| crystal | space group | system | theory | remark | calculated band gap E_g [eV] | measured |
|---|---|---|---|---|---|---|
| TeSe3O | #1 | +3% biaxial strain in (001), no Poisson relaxation | TASK | - | 1.69 | - |
| ZnGa2GeO6 | R3 | on the lattice of ZnIn2GeO6 | HSE06 | - | 3.11 | - |
| K2CsAsO4 | #121 | under uniaxial strain of -1% in the [110] direction | HSE06 | - | 5.21 | - |
| ZrBaO3 | #221 | constrained to the BaNpO3 lattice | HISS | - | 5.07 | unstrained ZrBaO3 (Pm-3m): band gap = 4.93 eV (powder, diffuse reflectance) |
| inverse Heusler CoFe2Ge | - | -2% (110) biaxial strain | WC | - | 0.00 | - |
| SnPb5S6 | #10 | under an applied pressure of 4.5 GPa | r2SCAN | - | 0.00 | - |
| Cd2HgZnSeTe3 | Pmm2 | - | B1WC | - | 1.11 | - |
| Sn5Pb3Si2 | Imm2 | -4.5% biaxial strain in the (010) plane | SCAN | - | 0.00 | - |
| SrCr7O12 | Im-3 | - | PBEsol | - | 0.00 | - |
| Ti6GeSb | #200 | - | PBEsol | - | 0.00 | - |
| Al2Hg2MgCa | #164 | - | HSE06 | - | 0.00 | - |
| ordered Ga0.2Al0.8N | #82 | under uniaxial strain of +2% in the [110] direction | PBEsol+D3(BJ) | - | 3.13 | - |
| Ru3PtNiAl5 | P4mm | +1.5% shear strain between [001] and [100] | WC | - | 0.00 | - |
| Ag2BaSi | #160 | - | r2SCAN | - | 0.00 | - |
| S | C2/c | - | HSE06+D3 | - | 3.23 | S (Fddd): band gap = 2.5 eV |
| LuScLa2O6 | #6 | - | HSE06 | - | 4.93 | - |
| NiIr8 | #139 | - | HSE06 | - | 0.00 | - |
| Ga2Fe2O5 | #164 | AFM stacking of FM (11-20) layers | HSE06 | - | 0.00 | - |
| In4BP5 | R3m | - | HSE12 | doubtful | 0.59 | - |
| Zn2HgCdS4 | #5 | - | HSE06 | - | 2.09 | - |
| BeZn5S5Se | P3m1 | - | RS-DDH | - | 3.11 | - |
| Mn2Fe3Al | P4/mmm | on the lattice of Ti2Fe3Al | PBEsol | - | 0.00 | - |
| ZnCdMg2O4 | #6 | - | PBEsol | - | 1.41 | - |
| TaS2 | #166 | under uniaxial strain of -1% in the [0001] direction | rev-vdW-DF2 | - | 0.00 | - |
| Ag2LiPt9 | #164 | +1.6% (0001) biaxial strain | vdW-DF-C09 | - | 0.00 | - |
| Ta5Al | C2/m | - | LDA | - | 0.00 | - |
| PdNi4Cu4In3 | P3m1 | at 9 GPa | PBEsol | - | 0.00 | - |
| tetragonal CHN | - | under an applied pressure of 1 GPa | r2SCAN+D3(BJ) | - | 6.91 | - |
| Sn2Co4Mo3 | #164 | under +2.25% shear between [1-100] and [0001] | HISS | - | 0.00 | - |
| C2N2 | #61 | under an applied pressure of 2 GPa | HSE06+D3 | - | 5.77 | - |
| SrKCO3F | #187 | - | B3LYP | - | 6.19 | optical gap = 6.36 eV (single crystal, UV transmission cut-off wavelength) |
| WC | P4/nmm | - | LDA | - | 0.00 | WC (P-6m2): band gap = 0 eV (a metal, no gap) |